Calculated properties

Formula & Symmetry & Case & Theory & Remark & Computed VBM–CBM gap [eV] & observed \\
\hline
orthorhombic ordered Ba$_{0.5}$Sr$_{0.5}$Hf$_{0.5}$Ti$_{0.5}$O$_3$ & Pmm2 & - & PW91 & - & 2.4 & - \\
hexagonal MoReS$_2$Se$_2$ & P$\bar{6}$m2 & +1% (0001) biaxial strain, out-of-plane dimension fixed & PBE+D3(BJ) & - & 0.0 & - \\
rhombohedral ordered In$_{0.5}$Al$_{0.5}$Te & R$\bar{3}$m & - & LDA & - & 0.0 & - \\
1T-HfSe$_2$ & - & strained +1.5% in shear between [11$\bar{2}$0] and [0001] & HSE06 & doubtful: the step to a band edge, which was taken from another method's bands, may not hold here & 1.0 & unstrained HfSe2 (P-3m1): band gap = 1.0 eV (295 K, scanning tunnelling spectroscopy) \\
trigonal CdH$_2$O$_2$ & P$\bar{3}$m1 & - & GW (G0W0@PBE) & - & 3.4 & CdH2O2 (P-3m1): band gap = 4.45 eV (nanostructure, 40 nm, optical absorption) \\
4H-SnS2 & P63mc & - & HSE06+D3(BJ) & - & 1.9 & band gap = 2.22 eV (4-layer polytype, optical absorption) \\
trigonal Na$_2$PdC$_2$ & P$\bar{3}$m1 & at 5 GPa & HSE06@PBE & - & 1.4 & Na2PdC2 (P-3m1) at ambient pressure: smallest direct gap = 2.09 eV (powder, diffuse reflectance) \\
GeSnO3 & Pm-3m & - & LDA & - & 1.6 & - \\
tetragonal LiMnNbO$_4$ & P4$_3$22 & - & PBE0 & - & 4.4 & - \\
tetragonal SrPbSn$_2$O$_6$ & I$\bar{4}$2m & under uniaxial strain of +2% in the [001] direction & RPBE & - & 1.2 & - \\
PbAl2HfO6 & R32 & - & TPSS & - & 2.5 & - \\
hexagonal WHfSe$_2$Te$_2$ & P$\bar{6}$m2 & - & HSE06 & - & 0.0 & - \\
rhombohedral Ti$_3$InO$_6$ & R3 & - & WC & - & 0.0 & - \\
Na2S & Fm-3m & - & GW (G0W0@PBE) & - & 4.5 & - \\
Sn3Ge4SeTe6 & Cm & -2% biaxial strain in the (001) plane & r2SCAN & - & 0.2 & - \\
hexagonal Nb$_2$GeAs & P6$_3$/mmc & - & r2SCAN & - & 0.0 & - \\
trigonal Si$_3$Ge$_2$Sn & P3m1 & - & GW (G0W0@PBE) & - & 0.6 & - \\
cubic Mo$_2$Ni & Fm$\bar{3}$m & at 3 GPa & r2SCAN & - & 0.0 & - \\
tetragonal Be$_3$MgO$_4$ & I$\bar{4}$2m & - & r²SCAN+rVV10 & - & 6.7 & - \\
orthorhombic ordered Sr$_{0.5}$Ca$_{0.5}$ZrO$_3$ & Cmmm & - & HSE06@PBE & - & 5.1 & - \\
rhombohedral BaTiO$_3$ & - & -4.5% [0001] uniaxial strain, lateral dimensions fixed & GW (G0W0@PBEsol) & - & 3.3 & BaTiO3 (P4mm): band gap = 3.3 eV (n-type) \\
wurtzite CdSe & P6$_3$mc & - & HSE06@PBE & - & 1.4 & band gap = 1.7 eV (hexagonal) \\
rhombohedral RuCo$_3$Ni & R3m & - & LDA & - & 0.0 & - \\
ZrCo6Ge4Si2 & P-6m2 & - & PBEsol & - & 0.0 & - \\